Task: estimate the DFT-r2SCAN result for Th3P4-type Nd3Te4.
Answer: volume per atom 31 Å^3/atom
When it is measured, the volume is 29.95 Å³/atom (diffraction).

Task: estimate the r2SCAN+U+rVV10 result for Tl4Ni7(PO4)6 (space group Cm).
Answer: volume per atom 12 Å^3/atom
Experiment gives it a volume of 12.13 Å³/atom (diffraction).

Q: What does DFT-r2SCAN give for AuRuSc2 (space group Fm-3m, cubic)?
A: The volume per atom is 18 Å^3/atom.

Task: estimate the DFT-r2SCAN result for BaMo2O9Se (space group P2_1, monoclinic).
Answer: volume per atom 14 Å^3/atom

Task: estimate the DFT-r2SCAN result for Cs3Mg2H7 (space group P21/m).
Answer: volume per atom 19 Å^3/atom

Task: estimate the DFT-r2SCAN result for CaO4Pd3 (space group Pm-3n, cubic).
Answer: volume per atom 12 Å^3/atom
When it is measured, the volume is 11.86 Å³/atom (diffraction).

Task: estimate the DFT-r2SCAN result for V3Mo2B6 (space group Cmmm) (no spin).
Answer: volume per atom 9 Å^3/atom

Task: estimate the r2SCAN+rVV10 result for NaMn3S6 (space group P-3m1).
Answer: volume per atom 18 Å^3/atom

Q: What does DFT-r2SCAN give for Al3FeGe2Sc3 (space group P-62m, hexagonal)?
A: The volume per atom is 17 Å^3/atom.

Task: estimate the DFT-r2SCAN result for C4HfTi3 (space group R-3m, rhombohedral).
Answer: volume per atom 11 Å^3/atom

Task: estimate the DFT-r2SCAN result for MgO4Zn3 (space group Cm, monoclinic).
Answer: volume per atom 12 Å^3/atom

Task: estimate the DFT-HSE06 result for Ca2Hf3O8 (space group C2/m).
Answer: volume per atom 14 Å^3/atom

Q: What does DFT-PBEsol give for Sn3Zr5 (space group P6_3/mcm, hexagonal)?
A: The volume per atom is 22 Å^3/atom.

Q: What does DFT-r2SCAN give for V2IrC (space group P63/mmc)?
A: The volume per atom is 11 Å^3/atom.

Q: What does DFT-r2SCAN give for B2 CoTi (spin-restricted)?
A: The volume per atom is 13 Å^3/atom.

Task: estimate the DFT-r2SCAN result for Li3PaSe4 (space group P2/c).
Answer: volume per atom 22 Å^3/atom